Computed values

We ran r2SCAN on Cd2NiH4 (Cmmm) and found that its formation energy is 0.14 eV/atom.
When GeBi₂Te₄ (I4̄m2) is calculated with rev-vdW-DF2 (remark: doubtful: it includes the strain energy of another functional's geometry), the formation energy is -0.06 eV/atom. In the lab, GeBi2Te4 (R-3m) shows a formation enthalpy of -149.8 kJ/mol (298 K, EMF).
We ran MACE-MPA-0 (machine-learned potential) on Ti2NbVN4 (R3m) (-3% biaxial strain in the (10-10) plane) and found that its cell volume per atom is 9.4 Å^3/atom.
We ran LDA on RbLaF4 (R-3m) (+1.6% biaxial strain in the (0001) plane, other dimensions held) and found that its mean distance to the closest neighbouring atom is 2.414 Å, its distance from rubidium to the closest atom in its first coordination shell is 2.760 Å and its first-shell Rb bond distance (max.) is 3.072 Å.
When ordered ZnSn₀.₅Ge₀.₅O₃ (R3) is calculated with LDA, the cell volume per atom is 10.4 Å^3/atom.
When NiAs-type SnIr (P6₃/mmc) is calculated with PET-OMAD-S (machine-learned potential), the cell volume per atom is 19.2 Å^3/atom. As measured, it has a volume of 19.05 Å³/atom (diffraction).
We ran PET-MAD-S 1.6 (machine-learned potential) on CuHfF6 (P-1) (remark: doubtful) and found that its Voigt–Reuss–Hill shear modulus is 17.80 GPa, its polycrystalline Young's modulus (Hill) is 42.77 GPa, its ν (Hill average) is 0.201, its vL (polycrystal) is 2.951 km s⁻¹, its polycrystalline transverse sound velocity is 1.804 km s⁻¹ and its elastic Debye temperature θD is 249.0 K.
We ran r2SCAN on SrPbTi2O6 (P4/mmm) (+2% biaxial strain in the (001) plane, other dimensions held) and found that its E_strained − E_unstrained is 12.80 meV per atom and its half-trace of the in-plane stress tensor (compression negative) is 8.057 GPa.